Mn3Ta2O8 in I41/a
functional: vdW-DF-cx
atomic volume: 12 Å³ per atom
expt.: volume 11.81 Å³/atom (100 K, diffraction)